Simulation summary

Compound	Symmetry	Case	Theory	Mean atomic volume [Å3/atom]	experimental value
HfSeH<sub>2</sub>	R-3m, rhombohedral	-	optB88-vdW	12.7	-
hexagonal Y<sub>2</sub>O<sub>3</sub>	P-3m1, trigonal	+1.6% biaxial strain in the (0001) plane	r2SCAN	13.7	unstrained Y2O3 (Ia-3): volume = 14.87 Å³/atom (diffraction)